compound & symmetry & system & expt. & functional & remark & result \\
\hline
CuAgZnBr$_{4}$ & P222 & - & - & DFT (PBEsol) & - & mean bond length at the Ag site for 4-fold coordination 2.649 Å \\
Mg$_{3}$In$_{2}$SnO$_{8}$ & Cm & neutral V$_\text{O}$ (site 2 of 8), 28-atom cell & - & AM05 & - & calculated maximum gap around the Fermi energy 0.846 eV; calculated energy separation between the highest filled and lowest empty states 0.449 eV \\
MnPSe$_{4}$ & C2/m & 2D slab, 1 layer & - & r²SCAN+rVV10 & doubtful: it includes the strain energy of another functional's geometry & heat of formation -0.26 eV/atom \\
LaCuOTe & P4/nmm & neutral V$_\text{O}$, 32-atom cell, from the pure elements & - & r²SCAN+D3(BJ) & - & defect formation enthalpy ΔH$_{f}$ 6.70 eV \\
Pb$_{4}$SnTe$_{5}$(100) slab & Immm & 9.1 Å film & - & hybrid DFT (HSE06) & - & ionization energy 4.85 eV \\
VAlO3 & P21/m & (100) surface, 19.6 Å film & - & DFT (PBEsol) & not the ground state & surface energy σ 1.42 J m-2 \\
NaGeP & P63mc & - & - & PET-OMAD-S (machine-learned potential) & - & modulus of rigidity (Hill average) 26.44 GPa; E$_{Hill}$ 65.42 GPa; elastic tensor component C$_{11}$ 98.40 GPa; elastic tensor component C$_{12}$ 22.81 GPa; elastic tensor component C$_{13}$ 20.35 GPa; elastic tensor component C$_{33}$ 60.10 GPa \\
perovskite InCrO$_{3}$(001) slab & - & 10.3 Å film & - & hybrid DFT (HSE06) & not the ground state & mean NN distance 1.984 Å; vertical distance between the film's topmost and bottommost nuclei 9.375 Å; shortest interatomic distance d$_{min}$ 1.874 Å \\
TiFe$_{2}$Al$_{5}$ & I4/mmm & - & - & DFT (PBEsol) & doubtful: it relaxed to a cell whose proportions differ from the given one's by over 8%; without LO-TO splitting & highest optical phonon frequency at Γ 399 cm⁻¹ \\
Ca$_{3}$Ga$_{2}$Ge$_{4}$ & C2/m & - & - & DFT (PBEsol) & - & compression modulus 54 GPa \\
chalcopyrite CuAlTe$_{2}$ & - & Ni$_\text{Cu}$, 1 in 8 & - & vdW-DF2 & - & total spin magnetic moment of the cell 1.003 μB; largest local magnetic moment (spin contribution) 0.586 μB \\
RuPt2NiAl4 & I4/mmm & neutral Ru-on-Al antisite, 32-atom cell & - & r²SCAN+rVV10 & - & DOS within ~0.4 eV of E$_{F}$ 0.352 states/eV per atom \\
HfZr2NbTe8 & P-1 & neutral Te vacancy (site 2 of 4), 24-atom cell, from the pure elements & - & optB88-vdW & - & defect formation enthalpy ΔH$_{f}$ 2.80 eV \\
ZrSi$_{2}$C$_{3}$ & Pmm2 & neutral V$_\text{C}$ (site 3 of 4), 48-atom cell, from the pure elements & - & MACE-MPA-0 (machine-learned potential) & - & defect formation enthalpy ΔH$_{f}$ -1.00 eV \\
Ag$_{2}$Au$_{3}$In & C2 & - & - & DFT (PBEsol) & - & DOS within ~0.4 eV of E$_{F}$ 0.308 states/eV per atom; alloy formation enthalpy from the R32 parent compounds Ag$_{5}$In and Au$_{5}$In -39.30 meV atom⁻¹ \\
V$_{3}$W$_{3}$Mo$_{2}$(010) slab & Immm & 10.9 Å film & - & r²SCAN+SOC & - & DOS within ~0.2 eV of E$_{F}$ 0.717 states/eV per atom \\
KN3 & R-3m & (11-20) surface, 10.3 Å film & - & DFT (PBEsol) & - & CBM depth below vacuum 0.95 eV \\
Ca2ZrO4 & Pbam & (100) surface, 8.5 Å film & - & HISS & - & CBM depth below vacuum 3.00 eV \\
Ca$_{3}$Co$_{4}$Ga$_{2}$(010) slab & C2/m & 4.1 Å film & - & hybrid DFT (HSE06) & doubtful: it includes the strain energy of another functional's geometry & surface energy σ 0.79 J m-2 \\
CuHgSI & Pna2$_{1}$ & neutral Cu$_\text{S}$, 32-atom cell, from the pure elements & - & DFT (PBEsol) & doubtful & defect formation enthalpy ΔH$_{f}$ 2.07 eV \\
InGa5Te4S2 & Cm & sheet, 3 layers & - & r²SCAN+D3(BJ) & - & mean NN distance 2.484 Å; separation of the outermost nuclei along the surface normal 20.87 Å; mean interlayer d-spacing 7.583 Å \\
Sc$_{4}$Zr$_{3}$TiCo$_{8}$ & Pm$\bar{3}$m & - & - & DFT (r2SCAN) & doubtful & V/N 15.6 Å3/atom \\
Ti2Ta2Ru3Cu & R3m & Ag substituting for Cu, 1 in 4 & - & hybrid DFT (HSE06) & - & ΔE$_{sub}$ 1.14 eV \\
Rh$_{2}$Ga$_{2}$Ge & C2/m & - & - & DFT (PBEsol) & - & V/N 15.5 Å3/atom \\
body-centered cubic Ta & - & - & volume = 18.01 Å³/atom (diffraction) & DFT (PBEsol) & - & V/N 17.7 Å3/atom \\
In$_{2}$GaAl$_{2}$As$_{5}$ & C2/m & - & - & DFT (r2SCAN) & - & mean bond length at the In site for 6-fold coordination 2.821 Å; mean bond length at the Ga site for 6-fold coordination 2.718 Å \\
ICl & Cm & S$_\text{Cl}$ (2-fold site), 1 in 16 & - & rVV10 & doubtful: it relaxed to a cell whose proportions differ from the given one's by over 8% & ΔE$_{sub}$ 1.27 eV \\
NbTi2Mo2S10 & Cm & sheet, 2 layers & - & r²SCAN+D3(BJ)-ATM & - & DOS within ~0.2 eV of E$_{F}$ 0.493 states/eV per atom \\
TiS$_{2}$ & I4$_{1}$/amd & Pd$_\text{Ti}$, 1 in 8 & - & PBEsol+DMFT & - & largest paramagnetic-state d-shell local moment at long times 0.051 μB; instantaneous d-shell moment (maximum over sites) 1.401 μB \\
Sc$_{2}$TiZnN & P4/mmm & neutral V$_\text{Sc}$, 30-atom cell, from the pure elements & - & hybrid DFT (HSE06) & doubtful: it includes the strain energy of another functional's geometry & defect formation enthalpy ΔH$_{f}$ 3.34 eV \\
La$_{2}$Cu$_{4}$As$_{3}$ & I$\bar{4}$m2 & - & - & DFT (PBEsol) & - & calculated bandgap 0.00 eV \\
Pb$_{3}$SnO & Pm$\bar{3}$m & - & - & r²SCAN+rVV10 & doubtful: it includes the strain energy of another functional's geometry & heat of formation -0.35 eV/atom \\